DFT results

At the HSE level, InAsO₃ in Pnma shows a theoretical E_g of 3.3 eV.
At the G0W0 with spin-orbit coupling level, Zn4Ta2O9 in P-3c1 shows a theoretical E_g of 5.2 eV.
According to an optimally tuned hybrid with spin-orbit coupling, Cu₂GaAlS₄ in I-4 has a theoretical E_g of 2.9 eV.
According to GGA-PBEsol, zinc-blende indium bismuthide has a theoretical E_g of 0.0 eV.
According to r²SCAN, γ''-NbNi₃ has a theoretical E_g of 0.0 eV.
At the r²SCANh level, Pb₂Ti₃O₈ in C2/m shows a theoretical E_g of 2.8 eV.
At the HSE level, Na3CuO2 in Ibam shows a theoretical E_g of 2.5 eV.
At the r²SCAN level, gamma′-tetracobalt nitride shows a theoretical E_g of 0.0 eV.
According to G0W0 with spin-orbit coupling, MgIn₂Te₄ (magnesium indium telluride) in I-4 has a theoretical E_g of 2.1 eV.
According to HSE, Ag₂CdGeSe₄ in I-4 has a theoretical E_g of 1.1 eV.
At the G0W0 with spin-orbit coupling level, Mg₂ZnS₃ in Cc shows a theoretical E_g of 4.8 eV.
At the HSE level, CaCoN in P42/mmc shows a theoretical E_g of 0.7 eV.
According to DD-r²SCANH with spin-orbit coupling, Lu4Hf3O12 in P-1 has a theoretical E_g of 7.1 eV.
At the HSEsol level, GeAs₄O₁₂ in Pbcn shows a theoretical E_g of 4.6 eV.
At the HSE level, rubicline (RbAlSi₃O₈) shows a theoretical E_g of 6.8 eV.
At the TASK level, TiSn₂O₄ in P4₂/mbc shows a theoretical E_g of 1.6 eV. When it is measured, the band gap is 1.5 eV (powder, surface photovoltage spectroscopy).